InAlTe3 (Cc) was studied in r2SCAN+rVV10, where its mass density equals 5.13 g/cm^3, its E$_{compound}$ − E$_{competing}$ phases equals -5 meV atom⁻¹ and its cohesive energy (E$_{coh}$) equals 3.25 eV/atom. tetragonal RaIF (P4/nmm) was studied in r2SCAN+rVV10, where its magnetic moment equals 0.0 Bohr magnetons per atom. Nb2Ru (P-3m1) was studied in r²SCAN, where its enthalpy of formation equals -0.1 eV/atom. Within r2SCAN+rVV10, tetragonal LaBi$_2$O$_4$Cl (P4/mmm) is found to have an enthalpy of formation of -2.2 eV/atom. rhombohedral AgTaO$_3$ (R$\bar{3}$c) was studied in r²SCAN, where its DOS effective mass of electrons m$_{de}$ equals 1.81 m_e, its smallest principal value of the conduction-band effective mass tensor equals 0.47 m_e, its m*$_e$ along the heaviest axis equals 0.52 m_e, its energy separation to the next conduction band at the CBM equals 2.00 eV, its hole density-of-states effective mass equals 8.05 m_e and its minimum eigenvalue of the hole effective-mass tensor equals 2.33 m_e. Within HSE, Ba2YNbO6 (Fm-3m) is found to have a theoretical band gap of 4.5 eV. Measurements on Ba2YNbO6 (Fm-3m) find a band gap of 3.8 eV (powder, diffuse reflectance). tetragonal BaIn$_2$Te$_4$ (I422) was studied in HSE, where its theoretical band gap equals 1.5 eV. tetragonal NaLi$_4$ (I4/m) was studied in GGA-PBEsol, where its logarithmic average phonon frequency ω$_{log}$ equals 17.0 meV and its electron–phonon coupling constant times mean square phonon energy equals 163 meV². orthorhombic BiGaO$_3$ (Pcca) was studied in r²SCAN, where its magnetic moment equals 0.0 Bohr magnetons per atom. orthorhombic Hf$_2$ON$_2$ (Immm) was studied in HSE, where its theoretical band gap equals 1.9 eV. Within HSE, orthorhombic Sr$_2$FeO$_3$ (Immm) is found to have a theoretical band gap of 2.4 eV. hexagonal HfSnB (P$\bar{6}$m2) was studied in r²SCAN, where its mass density equals 10.30 g/cm^3, its cohesive energy (E$_{coh}$) equals 5.87 eV/atom and its density of states at the Fermi energy equals 0.152 per eV per atom.